First-principles data

With SevenNet-l3i5 (machine-learned potential), we obtain for ScTlSnBr6 (P312) (+1.5% uniaxial strain along [1-100]) an energy relative to the unstrained structure of 0.232 meV atom⁻¹ and a σ_uniaxial (tensile > 0) of 0.129 GPa.
Calculations on Sr₂HfS₄ (I4/mmm) with r²SCAN yield a formation energy per atom of -2.12 eV/atom.
Calculations on B₆NP₅ (Pmm2) with LDA (remark: doubtful: it includes the strain energy of another functional's geometry) yield a formation energy per atom of -0.42 eV/atom.
With SCAN+rVV10, we obtain for ZrMoS₂Te₂ (P3m1) a volume per atom of 23.8 Å3/atom.
Calculations on smithsonite (ZnCO₃) (external pressure of 4.5 GPa) with PET-MAD-S 1.6 (machine-learned potential) yield a volume per atom of 9.0 Å3/atom. Measurements on ZnCO3 (R-3c) at ambient pressure find a volume of 9.39 Å³/atom (diffraction).
With HSE, we obtain for ordered TiIn₀.₅Ga₀.₅ (P4/mmm) a calculated band gap E_g of 0.00 eV.
Calculations on Ti₆SnSb₂ (P6̄2m) with r²SCAN yield a volume per atom of 19.0 Å3/atom.
With mBEEF, we obtain for geversite (PtSb₂) ((001) biaxial strain, ε = -0.75%) a DOS within ~0.4 eV of E_F of 0.141 states/eV per atom, an energy relative to the unstrained structure of 2.235 meV atom⁻¹ and a mean in-plane stress (negative in compression) of -2.216 GPa.
With TASK, we obtain for Rb₂MgThSe₄ (P2/m) an effective mass of electrons of 1.21 m_e.
With PET-OMat-S (machine-learned potential), we obtain for zinc-blende BeS (F-43m) (-0.5% biaxial strain in the (111) plane) a volume per atom of 14.4 Å3/atom.
Calculations on tetragonal ZrO₂ with HSE yield a calculated band gap E_g of 5.73 eV. As measured, it has a band gap of 5.8 eV (tetragonal).
Calculations on SrMgZn₂F₈ (Cmmm) ((001) biaxial strain, ε = +2.4%) with B1WC yield a calculated band gap E_g of 6.67 eV.